Calculated properties

Cd3HgS3Te [Cm] by SOGGA11 -> electron effective mass m* 0.17 m_e
AlPS4 [I-4], +0.5% equibiaxial strain in (001) by PET-OMat-S (machine-learned potential) -> cell volume per atom 23.8 Å3/atom [experiment: unstrained AlPS4 (P222): volume = 23.99 Å³/atom (diffraction)]